Calculated properties

According to r2SCAN+U+rVV10, CoSbO3 in R-3 has a calculated bandgap energy of 2.32 eV.

At the DFT-HSE06 level, monoclinic Mo(NH3)4O(OH)·2H2O in Cm, No. 8 shows a calculated Eg (direct) of 2.29 eV.

At the PET-MAD, harmonic, on a structure that the potential relaxed and DFT didn't level, monoclinic LaNbSe4 in P2/c, No. 13 shows a minimum optical mode frequency at Γ from a machine-learning force field (MLFF, imaginary modes negative) of 50 1/cm, a maximum phonon frequency at Γ from a machine-learned interatomic potential (no NAC) of 286 1/cm, a minimum phonon frequency over cell-doubling q-points with a machine-learned interatomic potential (negative values denote imaginary frequencies) of 27 1/cm, a most negative phonon frequency (MLIP, 0 if no imaginary modes) of 0 1/cm, an upper limit of the phonon spectrum predicted by an ML potential of 309 1/cm and a first moment of the normalised phonon DOS from a machine-learned potential of 142 1/cm.

At the DFT-r2SCAN level, tetragonal Hf12Re3Ir49 in I4/mmm, No. 139 shows a volume of 15.1 Å^3/atom.

At the DFT-r2SCAN level, Ca2CuSnGeAs in P63mc shows an exothermicity of the N2 uptake reaction of 1.55 eV per molecule and a N2 uptake by weight in the first reaction step of 6.8 %.

According to DFT-r2SCAN, rhombohedral BeAl3B6O13(OH)3 in R3m, No. 160 has a net magnetic moment μ of 0.00 μB/atom.

According to DFT-r2SCAN, monoclinic Pd3B2 in C2/m, No. 12 has an E_f of -0.11 eV atom⁻¹.

According to G0W0 from HSE06 with spin-orbit coupling, CdIn2SnAs4 in I-42m (start: HSE06) has a G₀W₀ margin of the topological class of 0.28 eV and an E_inv (G0W0, negative for inverted bands) of 0.28 eV.

According to DFT-r2SCAN, Be2AlGe2N5 in P-3m1 has a density of 4.69 g/cc, an E_hull (compound itself excluded from the hull) of 252 meV/atom and a cohesive energy of 4.97 eV atom⁻¹.

According to r2SCAN+rVV10, IrMoO5 in P21/c has a density of 7.94 g/cc, an E_hull (compound itself excluded from the hull) of 66 meV/atom, a cohesive energy of 5.53 eV atom⁻¹ and a DOS at the Fermi level of 0.18 per eV per atom.

According to DFT-r2SCAN, Fe2ScIrO6 in P-3m1 has a G of 76 GPa and an elastic modulus of 202 GPa.

At the r2SCAN+rVV10 level, CuMgCrTe3 in R3m shows a density of 5.95 g/cc, an E_hull (compound itself excluded from the hull) of 92 meV/atom, a cohesive energy of 3.35 eV atom⁻¹ and a DOS at the Fermi level of 0.17 per eV per atom.

At the r2SCAN+U level, hexagonal Zn2FeScO5 in P6_3/mmc, No. 194 shows a spin-spiral stabilization energy relative to the most stable collinear configuration of 14.9 meV per magnetic atom, a spin rotation per unit length along the spiral propagation direction of 735 ° per nm, a spin-spiral period of 5 Å and a canting angle from collinear alignment of the spin spiral's closest spins that rotate relative to each other of 60 deg.

According to r2SCAN+U, perovskite-type CdVO3 has a net magnetic moment μ of 0.00 μB/atom.

According to r2SCAN+rVV10, monoclinic Bi2SiTe5 in C2/m, No. 12 has a density of 6.71 g/cc, an E_hull (compound itself excluded from the hull) of 62 meV/atom, a cohesive energy of 2.96 eV atom⁻¹ and a DOS at the Fermi level of 0.49 per eV per atom.

At the r2SCAN+U level, tetragonal TiTcO4 in P-42_1m, No. 113 shows a density of 5.39 g/cc and an E_hull (compound itself excluded from the hull) of 5 meV/atom.

According to PBEsol+DMFT at 600 K with J = 0.9 eV and a fixed double counting, monoclinic FeCoAl2 in P2/m, No. 10 (j: 0.9, double counting: fixed, bands: pbesol, kelvin: 600) has a relative DMFT spectral weight of the magnetic ions at the poorer gap edge (taken as 0 for no gap or a gap set by a wide band) of 0.00 %.

According to r2SCAN+U, Co2InAlO6 in P-1 has an E_f of -1.80 eV atom⁻¹.

According to DFT-r2SCAN, orthorhombic AuGa3O6 in Pmna, No. 53 has a calculated Eg (direct) of 2.37 eV.

At the DFT-r2SCAN level, orthorhombic Ta2Ir5Si in Pbam, No. 55 shows a net magnetic moment μ of 0.00 μB/atom.

According to DFT-r2SCAN, trigonal ordered CaMg0.5Zn0.5AsCl in P3m1, No. 156 has a net magnetic moment μ of 0.00 μB/atom.

According to DFT-r2SCAN, tetragonal Fe4In4Th8As3PO20 in P4mm, No. 99 has a volume of 16.4 Å^3/atom.

At the DFT-r2SCAN level, hexagonal WC shows a volume of 10.4 Å^3/atom. Measurements on it find a volume of 10.32 Å³/atom (diffraction).

At the DFT-r2SCAN level, monoclinic Sr3Y2Si3 in Pc, No. 7 (remark: the magnetic order is undecided) shows a maximum local magnetic moment of 0.12 μB, a magnetization of 0.03 T and a magnitude of the spin polarization at the Fermi level of 14 %.

According to DFT-HSE06, BaCuGaP2 in P21/c has a net magnetic moment μ of 0.00 μB/atom.

At the r2SCAN+rVV10 level, orthorhombic RuIrSe4 in Pmn2_1, No. 31 shows a volume of 19.0 Å^3/atom.

At the DFT-r2SCAN level, the (1 1 -3) face of monoclinic ScCrO2 in P2/c, No. 13 shows a specific surface energy of 1.11 J m-2.

At the DFT-r2SCAN level, tetragonal BaZrO2 in P4mm, No. 99 shows an E_f of -2.95 eV atom⁻¹.

According to r2SCAN+U, CeMnCl6 in P42nm has a volume of 27.8 Å^3/atom.

According to r2SCAN+rVV10, NiHfSe4 in P63/mmc has a volume of 22.1 Å^3/atom.

According to r2SCAN+U, CaCu3Tc4O12 in Im-3 has a bulk modulus B0 of 229 GPa.

According to r2SCAN+rVV10, rhombohedral TlInO4H2 in R-3m, No. 166 has an E_f of -1.22 eV atom⁻¹.